DFT results

compound, symmetry, system, functional, remark, result, measured
cubic O1 Zn2 Zr3, P4_132, "(001) facet, slab thickness = 7.2 Å", LDA, -, "near-Fermi-level density of states (DOS, window half-width ≈ 0.2 eV) 0.825 states/eV per atom", -
Co2PtAl3, P4/mmm, "(101) surface, 10.7 Å film", r²SCAN, -, average nearest-neighbor distance 2.434 angstrom; slab thickness between the outermost nuclei 9.564 angstrom; minimum atomic pair distance r_min 2.333 angstrom, -
Ti3NiS6, P-31c, -, GGA-PBEsol, -, "near-Fermi-level density of states (DOS, window half-width ≈ 0.4 eV) 0.433 states/eV per atom", -
inverse perovskite Sr3GeO, Pnma, -, GGA-PBEsol, -, average volume per atom 25.1 Å³/atom, volume = 25.73 Å³/atom (diffraction)
tetragonal La1 Pd6 Y1, P4/mmm, "substitutional calcium impurity at the yttrium site, 1/4 substitution", r²SCAN, -, "near-Fermi-level density of states (DOS, window half-width ≈ 0.4 eV) 0.444 states/eV per atom", -
D019 WCo3, -, "substitutional platinum impurity at the cobalt site, 1/18 substitution", optB88-vdW, doubtful: it includes the strain energy of another functional's geometry, substitutional energy 0.02 eV, -
Ca2LaCu, P4mm, "neutral Cu-on-La antisite, 32-atom cell", r²SCAN, -, "near-Fermi-level density of states (DOS, window half-width ≈ 0.4 eV) 0.978 states/eV per atom", -
monoclinic Cs2 Se4 Sn2 Sr1, C2/m, "neutral tin-on-selenium antisite (7-fold site), 27-atom simulation cell", PBEsol+SOC, "doubtful: the moment doesn't fit the electron count, so bands are partly filled on this k-mesh", total spin moment m_s of the cell 1.855 Bohr magnetons; largest single-site spin moment (m_max) 0.526 Bohr magnetons; magnitude of the largest atomic orbital magnetic moment 0.014 Bohr magnetons, -
monoclinic Au1 Sb1 Sr1 Te3, P2_1/m, "(010) facet, slab thickness = 8.8 Å", HSE12, -, calculated E_g (direct) 1.589 eV, -
cubic Ga1 Mn1 Ni1 Rh1, F-43m, "neutral rhodium vacancy, 32-atom simulation cell", GGA-PBEsol, -, "near-Fermi-level density of states (DOS, window half-width ≈ 0.4 eV) 0.534 states/eV per atom; spin polarization P close to the Fermi level -3.96 %; total spin moment m_s of the cell 34.95 Bohr magnetons; largest single-site spin moment (m_max) 3.576 Bohr magnetons", -
orthorhombic Ir1 O4 Ti1, Pmn2_1, -, r²SCAN, -, formation energy -2.09 eV per atom, -
monoclinic Hg1 Se2 Zn1, Cm, -, vdW-DF2, -, transverse sound velocity v_t of the polycrystalline aggregate 1.529 km s⁻¹; Debye temperature Θ_D from the average sound velocity 165.0 K, -
brownmillerite C2A, -, "substitutional sodium impurity at the calcium site, 1/8 substitution", SCAN+rVV10, "doubtful: the moment doesn't fit the electron count, so bands are partly filled on this k-mesh", total spin moment m_s of the cell 0.786 Bohr magnetons; largest single-site spin moment (m_max) 0.106 Bohr magnetons, -
orthorhombic Cr3 V1, Cmcm, "(001) facet, slab thickness = 6.0 Å", r²SCAN+rVV10, -, work function Φ 5.00 eV, -
cubic Ag3 Te1, Pm-3m, "neutral silver vacancy, 32-atom cell, Ag-rich growth conditions", PET-MAD-S 1.6 (machine-learned potential), -, defect formation enthalpy ΔH_f 0.06 eV, -
orthorhombic K3 Li2 Na2 Rb1 Te4, Fmm2, -, GGA-PBEsol, -, electron effective mass 0.22 m₀, -